ordered W₀.₅Mo₀.₅S₂ (P-6m2), (0001) biaxial strain, ε = +1.5% by PET-OMat-S+D3(BJ) (machine-learned potential) → volume 18.0 Å³ per atom
marcasite iron ditelluride by PBE (remark: doubtful: so small a gap may close between the k-points) → calculated band gap 0.10 eV [lab value: band gap = 0.35 eV (electrical transport)]
ordered Hg₀.₅Cd₀.₅S (P3m1), cell parameters taken from HgZnS₂ by revPBE → calculated band gap 0.55 eV
Y₂HfTiO₇ (Cm) by PBEsol → shortest distance from Hf to its first shell of neighbours 1.950 Å, longest distance from Hf to its first shell of neighbours 1.992 Å
ordered Sn₁.₅Ge₁.₅N₄ (R3) by SevenNet-l3i5 (machine-learned potential) → formation energy 0.19 eV per atom
Ba₂TiSnO₆ (P4mm), (001) biaxial strain, ε = -2% by PBE (remark: doubtful) → energy relative to the unstrained cell 10.56 meV/atom
MgCuP (P-62m) by PBE → formation energy -0.44 eV per atom
CuAu-I ordered In₀.₅Ga₀.₅As by HSE06 → calculated smallest direct gap 0.393 eV [lab value: In0.5Ga0.5As (alloy, F-43m): band gap = 0.72 eV (polycrystal, 300 K, direct, n = 5e16 to 2.5e18 cm-3, photoconductivity)]
B₃Ta₃N₈ (Pm) by LDA → mean electron effective mass 1.16 electron masses
Sr₃HfZr₂O₉ (P4/mmm) by SevenNet-0 (machine-learned potential) → volume 14.6 Å³ per atom
TaNbO₅ (Pmc2₁) by PBE → mean electron effective mass 0.79 electron masses
WTiGe₂ (Pmm2) by r2SCAN → formation energy -0.10 eV per atom
AgLi₃Se₂ (R-3m) by PBE+SOC → calculated smallest direct gap 1.471 eV
Ge₅C₃ (Pm) by PET-MAD-S 1.6 (machine-learned potential) → volume 14.3 Å³ per atom
Pd₃Au₃In₂ (R-3m) by PBE → calculated band gap 0.00 eV
GeSn₂C₃ (P3m1), at 2 gigapascals by r2SCAN → density of states within about 0.2 eV of the Fermi level 0.241 states/eV per atom
calcium metavanadate (C2/m) by HSEsol → calculated band gap 4.27 eV
Pb₂RuNbO₆ (P4/mmm), (001) plane strained biaxially by +2%, remaining dimensions unchanged by PBE → net magnetic moment 0.11 μB per atom
ordered In₀.₅Ga₀.₅S (P-6m2), (0001) plane strained biaxially by +4.5%, remaining dimensions unchanged by optB88-vdW (remark: without LO-TO splitting) → highest zone-center phonon frequency 283 cm⁻¹
Pb₂SiN₂Cl₂ (C2/m), at 2 gigapascals by r2SCAN → calculated band gap 2.90 eV
rutile nickel fluoride (P4₂/mnm) by PBEsol → elastic Debye temperature 438.6 K [lab value: Debye temperature = 461.9 K (rutile, 300 K, from elastic constants, from Hill average sound velocities at room temperature, ultrasonic pulse)]
PtNiGe₂ (Pmc2₁), uniaxial strain ε = +2% along [001] by PBE → longest distance from Pt to its first shell of neighbours 2.964 Å, mean transverse strain -0.788 %
CsCl-type MnRh by PBE → lattice constant a 3.033 Å, density 9.392 g/cm³, mean distance to the nearest neighbour 2.627 Å [lab value: a = 3.051 Å (CsCl type (B2), X-ray diffraction)]
TaWC₂ (R-3m), uniaxial strain ε = -0.8% along [1-100] by PBE → volume 10.7 Å³ per atom
wurtzite AlN (P63mc), at 12 GPa by PBE+D3(BJ) → hole mass (harmonic mean over directions) 0.679 m_e
wurtzite aluminum antimonide by HSE06 → calculated band gap 1.49 eV [lab value: AlSb (phase not stated): band gap = 1.6 eV (indirect, approximate absorption edge, optical absorption)]
CaRu₂ZrO₆ (R32), at 5 gigapascals by LDA → density of states within about 0.2 eV of the Fermi level 0.729 states/eV per atom, largest spin moment on one atom 0.000 μB
simple cubic silicon by vdW-DF-cx → elastic constant C44 12.06 GPa, Poisson's ratio (Hill average) 0.360 [lab value: Si (Fd-3m): Poisson's ratio = 0.23 (substrate)]
NbV₃O₈ (C2/m) by MACE-MPA-0 (machine-learned potential) → volume 11.0 Å³ per atom
In₂GaAs₃ (I-4m2), (001) biaxial strain, ε = -3% by PBEsol → strain normal to the (001) plane 3.053 %
Ti₂WSi₂Ge₄ (C2), uniaxial strain ε = +0.8% along [010] by r2SCAN → volume 15.0 Å³ per atom
InGa3Al2N6 (P3m1) by PBEsol → mean electron effective mass 0.20 electron masses